Compound  Space group  Method  Result  experimental value
ScOs2  P63/mmc  vdW-DF3-opt2  a 5.190 Å; unit cell dimension c 8.479 Å  a = 5.179, c = 8.484 Å (C14)
SnF4  I4/mmm, no. 139  optB88-vdW  a 4.123 Å; unit cell dimension c 7.870 Å  a = 4.048, c = 7.93 Å (SnF4 type)
GaMo4S8  F-43m  r²SCANh  a 9.769 Å  a = 9.74 Å (diffraction)
CdI2-type PdTe2  -  vdW-DF-cx  a 4.053 Å; unit cell dimension c 5.091 Å  a = 4.028 Å (Cd(OH)2 (C6) type)
KSi2P3  C2/c, no. 15  HSE06  a 10.168 Å; cell parameter along the b axis 10.167 Å; unit cell dimension c 21.239 Å; ∠(a, c) 96.88 deg  -
cubic TiBr4  -  PBEsol  a 11.386 Å  a = 11.25 Å (cubic, SnI4 type)
VPbO3Cl  Pnma, no. 62  BEEF-vdW  a 10.732 Å; cell parameter along the b axis 5.358 Å; unit cell dimension c 7.612 Å  a = 10.022, b = 5.288, c = 7.171 Å (single crystal, 153 K, single-crystal X-ray diffraction, on the paper's own axes)
AlB2-type YB2  -  HSE06  a 3.289 Å; unit cell dimension c 3.847 Å  a = 3.29, c = 3.835 Å (diffraction)
Bi3TeO9B  P6_3, no. 173  r²SCAN+rVV10  a 8.742 Å; unit cell dimension c 5.829 Å  a = 8.751, c = 5.898 Å (293 K, diffraction)
C15 TaCo2  Fd-3m  OFR2  a 6.652 Å  a = 6.72 Å (β, C15 Cu2Mg type, high-temperature phase)
PtMo  Pmma, no. 51  optB86b-vdW  a 4.481 Å; cell parameter along the b axis 2.737 Å; unit cell dimension c 4.942 Å  a = 4.475, b = 2.729, c = 4.914 Å (on the paper's own axes)
K2Mo3O10  C2/c  PBEsol  a 14.119 Å; cell parameter along the b axis 8.005 Å; unit cell dimension c 8.820 Å; ∠(a, c) 98.91 deg  -